Compound, Space group, Case, Method, Remark, Result, observed
strontium azide, Fddd, -, r2SCAN meta-GGA, -, E_coh 4.59 eV/atom, -
half-Heusler titanium nickel tin, -, -, MS2, -, cell volume per atom 16.8 Å³ per atom, volume 17.44 Å³/atom (diffraction)
KY(TeO3)2, Pnma, -, B3LYP, -, calculated Eg 5.00 eV, -
B2 cesium iodide, -, -, "PET-MAD (a learned potential that was trained on r2SCAN), at its own relaxed structure and not DFT's", -, cell volume per atom 48.6 Å³ per atom, volume 47.62 Å³/atom (diffraction)
rocksalt samarium monotelluride, -, "explicit 4f valence electrons, structure from r²SCAN+U", HSE06 hybrid DFT, -, calculated Eg 0.85 eV, band gap 0.65 eV
hcp dysprosium, P63/mmc, -, DFT (PBEsol), 4f moments left out, spin magnetic moment of Dy 0.00 μB, "ordered moment 9.5 μB (hexagonal, for Dy, neutron diffraction)"
KClO4, Pnma, -, HSEsol, -, calculated direct band gap 8.16 eV, band gap 6.0 eV (approximate value)
TiRh, P4/mmm, -, rev-vdW-DF2, -, longitudinal acoustic velocity (vL) 5.61 km/s; transverse sound velocity vt 2.44 km/s; characteristic Debye temperature Θ 334 K, TiRh (phase not stated): Debye temperature 383 K (calorimetric)